| crystal | space group | case | expt. | method | remark | result |
|---|---|---|---|---|---|---|
| rutile NiF2 | P42/mnm | - | ordered moment 1.96 μB (rutile with small orthorhombic distortion below TN, single crystal, for Ni, 10 K, high-energy nonresonant magnetic x-ray diffraction) | PBEsol | - | largest local magnetic moment (spin contribution) 1.630 μ_B |
| Ta2O5 | Cmmm | at 2.5 GPa | Ta2O5 (orthorhombic) at ambient pressure: density 8 g/cm³ | PBEsol | - | cell length a 3.831 Å; b 12.97 Å; lattice parameter c 3.854 Å; density 7.666 g/cm³; mean NN distance 1.929 Å; minimum first-shell distance around O 1.897 Å |
| LuYOsMg | F-43m | - | - | PBE | - | cell volume per atom 21.5 Å³/atom |
| MgZn2O3 | Cm | - | MgZn2O3 (alloy, P63mc): band gap 3.99 eV (film, optical transmission) | PBE | - | calculated direct gap E$_{g}$,dir 1.405 eV |
| LaCuZn | Imm2 | - | - | PET-OMat-S (machine-learned potential) | - | lowest q = 0 optical phonon frequency ν$_{opt}$ (minus sign if imaginary) 50.61 cm^-1 |
| SiGeO$_{4}$ | P2$_{1}$ | - | - | r2SCAN | - | formation energy from the elements -2.39 eV atom⁻¹ |
| Ba$_{2}$PdO$_{3}$ | Immm | - | - | rVV10 | - | density of states N(E) averaged over approximately E$_{F}$ ± 0.2 eV 0.128 states/eV per atom |
| NbW2Si6 | Fmmm | - | - | r2SCAN | - | density of states N(E) averaged over approximately E$_{F}$ ± 0.2 eV 0.254 states/eV per atom |
| SnGeSSe | - | nanosheet, uniaxial strain ε$_{xx}$ = +1%, x ∥ shortest lattice vector | - | WC | doubtful: the k-points may have missed a band edge, or a crossing of bands | calculated energy band gap 0.99 eV |
| Mo6PtNi | P4/mmm | on the lattice of Fe6PtNi | - | PBE+rVV10L | - | density of states N(E) averaged over approximately E$_{F}$ ± 0.2 eV 1.121 states/eV per atom |
| MgCd5S6 | Cm | - | - | PBE | - | density 4.221 g/cm³; mean NN distance 2.533 Å; cell length a 15.36 Å; b 4.173 Å; lattice parameter c 9.902 Å; lattice angle β of the conventional cell 105.2 deg |
| SrPbCl4 | R-3m | - | - | LDA | - | single-crystal elastic constant C13 41.83 GPa; single-crystal elastic constant C33 62.31 GPa; single-crystal elastic constant C44 20.12 GPa; Poisson's ratio from the Hill-averaged bulk and shear moduli 0.364; polycrystalline longitudinal elastic wave velocity v$_{l}$ 3.860 km/s; aggregate shear-wave velocity V$_{S}$ 1.786 km/s |
| Na$_{3}$LiI$_{4}$ | P$\bar{4}$3m | - | - | GW (G0W0@PBEsol) | - | calculated direct gap E$_{g}$,dir 6.060 eV |
| HfZrN$_{2}$ | P$\bar{3}$m1 | - | - | r2SCAN | - | cell length a 3.159 Å; lattice parameter c 10.91 Å; density 10.48 g/cm³; mean NN distance 2.270 Å |
| CsSnI$_{2}$Br perovskite | P4/mmm | - | - | PET-MAD-S 1.6 (machine-learned potential) | - | Hill shear modulus 8.55 GPa; E$_{Hill}$ 22.01 GPa; single-crystal elastic constant C11 39.27 GPa; single-crystal elastic constant C12 4.02 GPa; single-crystal elastic constant C13 6.85 GPa; single-crystal elastic constant C33 41.76 GPa |
| Pd$_{2}$AuIn | Fm$\bar{3}$m | at 5 GPa | - | LDA | - | cell length a 6.287 Å; density 14.02 g/cm³; mean NN distance 2.722 Å; minimum first-shell distance around In 2.722 Å; largest In–ligand distance in the first coordination shell 2.722 Å; relative volume change -2.523 % |
| MgO | - | -0.75% uniaxial deformation along [110] | unstrained MgO (Fm-3m): volume 9.35 Å³/atom (300 K, diffraction) | PBE | - | cell volume per atom 9.5 Å³/atom |
| Ge$_{8}$S$_{3}$Se$_{5}$ | C2/m | - | - | r2SCAN | - | cell volume per atom 21.2 Å³/atom |
| CoSbS | P2$_{1}$3 | -2.4% equibiaxial strain in (001), other strain components zero | - | PBEsol | - | lowest q = 0 optical phonon frequency ν$_{opt}$ (minus sign if imaginary) 117.5 cm^-1 |
| GaAl$_{3}$O$_{6}$ | R3 | - | - | r2SCAN | - | direction-averaged hole mass m$_{h}$ (harmonic mean) 1.818 mₑ |
| BaSrTi2O6 | Amm2 | +1.2% biaxial strain in the (001) plane | - | SevenNet-l3i5+D3(BJ) (machine-learned potential) | without LO-TO splitting | ω$_{max}$(Γ) 669 cm^-1 |
| Zn$_{10}$SSe$_{8}$Te | Cm | - | - | PBE0@PBE | - | calculated direct gap E$_{g}$,dir 2.673 eV |
| GeSe | - | nanosheet | - | PBEsol | - | mean NN distance 2.504 Å; vertical distance between the top and bottom atoms 2.643 Å; cell length a 3.944 Å; b 4.069 Å; ⟨d$_{NN}$⟩ (Se site, 3-fold coordination) 2.613 Å |
| WTiSe$_{2}$Te$_{2}$ | P3m1 | - | - | PBE+rVV10L | - | cell volume per atom 23.9 Å³/atom |
| In2SeS | - | sheet | - | PBE | - | lowest q = 0 optical phonon frequency ν$_{opt}$ (minus sign if imaginary) 36.89 cm^-1 |
| ZrTi$_{4}$Nb$_{3}$N$_{8}$ | R3m | +3% uniaxial deformation along [0001] | - | LDA | - | mean transverse normal strain -0.948 % |
| sphalerite (ZnS) | - | [110]–[001] shear strain: +3% | - | PBEsol | - | lowest q = 0 optical phonon frequency ν$_{opt}$ (minus sign if imaginary) 276.7 cm^-1 |
| Al$_{8}$Se$_{7}$S | Pm | - | - | LDA | - | direction-averaged hole mass m$_{h}$ (harmonic mean) 0.401 mₑ |
| B$_{4}$N$_{3}$As | Pmm2 | - | - | GFN1-xTB (tight binding) | doubtful: it relaxed to a cell whose proportions differ from the given one's by over 8% | cell volume per atom 10.3 Å³/atom |
| In$_{2}$GaAlO$_{6}$ | Cm | (100) biaxial strain, ε = -2.4% | - | HSE06@PBE | - | calculated energy band gap 3.41 eV |
| orthorhombic ReMo2TiS8 | Imm2, #44 | +0.5% axial strain in the [100] direction | - | rSCAN | - | density of states N(E) averaged over approximately E$_{F}$ ± 0.4 eV 0.166 states/eV per atom |
| cementite (Fe$_{3}$C) | Pnma | uniaxial strain ∥ [001]: +2%, transverse dimensions constant | - | PBE | - | density of states N(E) averaged over approximately E$_{F}$ ± 0.4 eV 0.850 states/eV per atom; spin polarisation of the electronic states near the Fermi level -23.98 %; largest local magnetic moment (spin contribution) 2.026 μ_B; E$_{strain}$ 3.115 meV per atom; uniaxial stress (tension positive) 5.827 GPa |